Calculated properties

rhombohedral Cd₃Hg₂Te₅ (space group R3m), +2% biaxial strain in the (100) plane | DFT-PBE | lattice constant c: 58.52 Å | mass per unit volume: 6.116 g/cc | mean nearest-neighbor separation: 2.879 Å | distance from cadmium to the closest atom in its first coordination shell: 2.876 Å | maximum first-shell Cd–neighbour separation r_max: 2.904 Å | out-of-plane strain ε⊥ for the (100) orientation: -1.693 %
moissanite-6H (SiC), +2% biaxial strain in the (10-10) plane, other dimensions held | HSE06@PBE | computed Eg (direct): 4.098 eV [observed: unstrained SiC (3C, F-43m): smallest direct gap 5.8 eV (X5v-X1c critical point transition, assigned with band calculation, reflectivity)]
triclinic TaNbS₅ (space group P1) | r²SCAN+D3(BJ)-ATM | electron effective mass: 0.64 m₀
monoclinic CdSbTe₃ (space group C2/m) | optB88-vdW (remark: doubtful) | electronic density of states near the Fermi level (within about 0.2 eV): 0.230 states/eV per atom
Cd5SSe4 (space group I-4m2) | WC | electron effective mass: 0.06 m₀
tetragonal Fe₂CoIn (space group P4/mmm) | DFT-PBE | elastic stiffness coefficient c12: 149.8 GPa | elastic stiffness coefficient c13: 109.6 GPa | elastic stiffness coefficient c33: 212.1 GPa | elastic stiffness coefficient c44: 80.69 GPa | max. atomic spin moment ms: 2.567 μB | Poisson's ratio (Voigt–Reuss–Hill average): 0.329
monoclinic Pb₃ZrTi₂O₉ (space group Pm), +3.6% biaxial strain in the (001) plane | DFT-PBE (remark: doubtful) | electron effective mass: 1.08 m₀
tetragonal VTa₂MoSi₈ (space group P4/mmm) | PET-OMat-S (machine-learned potential) | volume per atom: 14.0 Å³ per atom
tetragonal LiNbO₃ (space group P4/mbm) | DFT-PBEsol (remark: doubtful: it includes the strain energy of another functional's geometry) | heat of formation: -2.54 eV/atom [observed: LiNbO3 (R3c): formation enthalpy -1338 kJ/mol]
trigonal W₂MoReS₈ (space group P3m1), -0.8% biaxial strain in the (11-20) plane | GFN1-xTB (tight binding) (remark: doubtful: it relaxed to a cell whose proportions differ from the given one's by over 8%) | volume per atom: 17.1 Å³ per atom
cubic Y₃Ni₆Si₂ (space group Im3̄m) | DFT-PBE | max. atomic spin moment ms: 0.000 μB
WMoRu6 (space group P-6m2), +2% biaxial strain in the (0001) plane | DFT-PBEsol | computed band gap Eg: 0.00 eV
trigonal Ge₂Y₂Te₅ (space group P3̄m1) | rev-vdW-DF2 | heat of formation: -0.79 eV/atom
1T-VS₂, on the lattice of TiS2 | DFT (LDA) | wavenumber of the lowest-lying optical phonon at the Brillouin zone centre (negative if imaginary): 103.9 cm⁻¹
h-BN (space group P63/mmc), +0.5% uniaxial strain along [1-100] | rev-vdW-DF2 | computed Eg (direct): 3.504 eV [observed: BN (hexagonal (h-BN), P63/mmc): smallest direct gap 6.45 eV (film, doped, 300 K, photocurrent excitation spectroscopy)]
Sn2Ge3 (space group Cm) | PET-MAD-S 1.6 (machine-learned potential) | incompressibility: 51 GPa
LaNiGa2 (space group Cmmm), at 6 GPa | PET-OMAD-S (machine-learned potential) | volume per atom: 18.0 Å³ per atom
cubic SrSbO₃ (space group Pm3̄m) | DFT-PBE | electronic density of states near the Fermi level (within about 0.2 eV): 0.144 states/eV per atom
L12 AuPd3 (space group Pm-3m) | DFT-PBEsol | incompressibility: 198 GPa
IrNi (space group P4/mmm) | DFT-PBEsol | volume per atom: 12.3 Å³ per atom
orthorhombic Zn₂Hg₂SeSTe₂ (space group Pmm2) | Stillinger-Weber (force field) | wavenumber of the lowest-lying optical phonon at the Brillouin zone centre (negative if imaginary): 45.92 cm⁻¹
monoclinic Zr₂Sn₂S₅Se₃ (space group Pm) | r²SCAN+D3(BJ) | volume per atom: 24.3 Å³ per atom
MnBi₂Te₄, nanosheet | DFT-PBE | E_vac − E_VBM: 4.81 eV
rhombohedral LiSr₃SbO₆ (space group R3̄c) | revPBE | computed Eg (direct): 3.388 eV